First-principles data

## Ti2P(10-10) [P-62m, no. 189]
DFT (r2SCAN) results
work function Φ: 4.0 eV

## Cu2ScTe3 [C2/m], neutral Cu vacancy, Cu-rich
r2SCAN+rVV10 results
energy of formation: 0.6 eV

## DyCuSn [P63mc]
DFT (r2SCAN) results
formation energy from the elements: -0.7 eV atom⁻¹

## thorium germanate [I41/amd, no. 141]
HSE06, of the electrons alone, at long wavelengths results
birefringence: 0.079
optical index n: 1.882
observed: refractive index = 1.954 (at 589 nm, along c, polarizing microscope)